P3̄m1 Ag₂BaS₂(0001) on Fm3̄m PbSe(111)
functional: r2SCAN+rVV10 with HSE06 band edges
valence offset (film less substrate): -1.15 eV
conduction offset (film less substrate): 0.523 eV

Fm3̄m LaS(100)/Fm3̄m Au(111), lattice match 4
functional: r2SCAN+rVV10
work of separation: 1.97 J/m²
shortest distance across: 2.94 Å
contact potential: -3.19 eV

Ir(001) bonded to Al₂O₃(0001) (corundum type)
functional: r2SCAN+rVV10 with HSE06 band edges
electron barrier: 5.54 eV

Cmcm ScGe₂(010)/P3̄m1 CaMg₂N₂(101̄1)
functional: r2SCAN+rVV10
remark: this method failed a lab check: work of separation
work of separation: 1.23 J/m²

Fdd2 Ag2O3(010) on P63/mmc MoSe2(0001)
functional: r2SCAN+rVV10 with HSE06 band edges
valence offset (film less substrate): -0.750 eV
conduction offset (film less substrate): -0.451 eV

Fm3̄m Pt(111)/P6₃/mmc WS₂(0001)
functional: r2SCAN+rVV10
remark: this method failed a lab check: work of separation
work of separation: 0.904 J/m²

Pbcn V2C(110) on Fm-3m Cu(100), fit 3
functional: r2SCAN+rVV10
work of separation: 3.79 J/m²
shortest distance across: 2.33 Å
contact potential: -0.699 eV

P3₁21 BaZnO₂(0001) on P6₃/mmc MoTe₂(0001)
functional: r2SCAN+rVV10 with HSE06 band edges
valence offset (film less substrate): -0.324 eV
conduction offset (film less substrate): 2.45 eV

Fm-3m KCl(100) on P21/c TaON(100)
functional: r2SCAN+rVV10
work of separation: 0.374 J/m²
shortest distance across: 2.57 Å
interface dipole: -1.19 eV

Pnma SrNbO₃(010)/Fm3̄m VN(100)
functional: r2SCAN+rVV10
work of separation: 2.76 J/m²
shortest distance across: 2.10 Å
contact potential: -1.64 eV

Cmcm TaB(010)/F4̄3m AlP(110) stack
functional: r2SCAN+rVV10 with HSE06 band edges
remark: this method failed a lab check: a barrier's change between two metals on one substrate
electron barrier: 0.979 eV
hole barrier: 1.29 eV

Pd(100)–SnS monolayer interface
functional: r2SCAN+rVV10 with HSE06 band edges
remark: the sheet didn't stay whole; this method failed a lab check: a barrier's change between two contacts, against spectra
electron barrier: 0.853 eV
hole barrier: 1.29 eV

Sc6Fe2Pb (Immm)
functional: DFT-PBEsol
density: 5.44 g/cm³
energy above competing phases: -8 meV/atom
states at Fermi level: 0.87 per eV per atom

P-3m1 Co2AlSi2(11-20) on F-43m BP(110)
functional: r2SCAN+rVV10 with HSE06 band edges
remark: this method failed a lab check: a barrier's change between two metals on one substrate
electron barrier: 1.23 eV
hole barrier: 0.721 eV

NbRh gate on Al₂O₃
functional: DFT-r2SCAN
remark: a learned potential made the glass; this method failed a lab check: effective work function on HfO₂
effective work function: 4.20 eV

Fm-3m Au(100) on P4/nmm BaHfN2(001), fit 2
functional: r2SCAN+rVV10
remark: this method failed a lab check: work of separation
work of separation: 1.04 J/m²

Ga0.8125In0.1875Sb–AlSb0.875As0.125 heterointerface on Ga0.8125In0.1875Sb(001)
functional: HSE06+SOC
electron barrier from the first layer into the second: 0.543 eV
hole barrier from the first layer into the second: 0.464 eV
calculated first layer's gap: 0.372 eV
calculated second layer's gap: 1.38 eV

Pm-3m CsBr(100) on Pm-3m BaSnO3(100), fit 3
functional: r2SCAN+rVV10 with HSE06 band edges
valence offset (film less substrate): 1.18 eV
conduction offset (film less substrate): 4.16 eV

bilayer InSiS₃
functional: r2SCAN+rVV10
remark: this method failed a lab check: work of separation
work of separation: 0.241 J/m²

Pm-3m BaZrO3(110) on I-42d CuGaTe2(110)
functional: r2SCAN+rVV10 with HSE06 band edges
valence offset (film less substrate): -3.47 eV
conduction offset (film less substrate): 0.0145 eV

Mg₂Ge₂AsP₃ (C2, no. 5)
functional: HSE06 with spin-orbit coupling where it matters, at 300 K
density-of-states mass of the electrons in HSE06: 0.46 mₑ

Nb-Mo compound Nb₂Mo (I4/mmm, no. 139), (101) surface plane
functional: DFT-r2SCAN
surface energy: 2.84 J/m²

Fm3̄m VH₂(111)/Pm3̄m Sr₃BiN(110)
functional: r2SCAN+rVV10
remark: this method failed a lab check: work of separation
work of separation: 0.693 J/m²

C2/m Ti₈Se₃(201̄)/I4̄2d AgGaSe₂(101) stack
functional: r2SCAN+rVV10 with HSE06 band edges
remark: this method failed a lab check: a barrier's change between two metals on one substrate
electron barrier: 0.504 eV
hole barrier: 0.884 eV

Al gate on ZrO₂
functional: DFT-r2SCAN
remark: a learned potential made the glass
work function of the parted electrode: 4.17 eV
unrelaxed work of separation: 2.00 J/m²

Pm-3m NbIr3(100) on P-43m Cu3VSe4(100)
functional: r2SCAN+rVV10
remark: this method failed a lab check: work of separation
work of separation: 2.07 J/m²

D03 Fe₃Ge
functional: DFT-r2SCAN
net moment: 1.79 μB per atom
measured: saturation moment per atom = 1.323 μB (saturation magnetisation)

Cs₂GeO₂Se (Pbcm, no. 57)
functional: DFT-HSE06
calculated least direct gap: 3.28 eV
calculated band gap with spin-orbit coupling: 3.25 eV

Pca2₁ HfO₂(110)/R3̄c Al₂O₃(011̄2)
functional: r2SCAN+rVV10
work of separation: 2.02 J/m²
shortest distance across: 1.82 Å
interface dipole: -0.789 eV

NaNbO3/BaSn0.75Ti0.25O3 on KNbO3(001)
functional: a dielectric-dependent hybrid+SOC
remark: this method failed a lab check: barrier for electrons
electron barrier from the first layer into the second: 1.01 eV

P-3m1 SrZn2P2(0001) on F-43m ZnSe(111)A
functional: r2SCAN+rVV10
work of separation: 0.908 J/m²
shortest distance across: 2.53 Å
interface dipole: 0.0539 eV

I4/mcm CuAl₂(110)/C2/c Nb₂O₅(100)
functional: r2SCAN+rVV10
remark: this method failed a lab check: work of separation
work of separation: 2.06 J/m²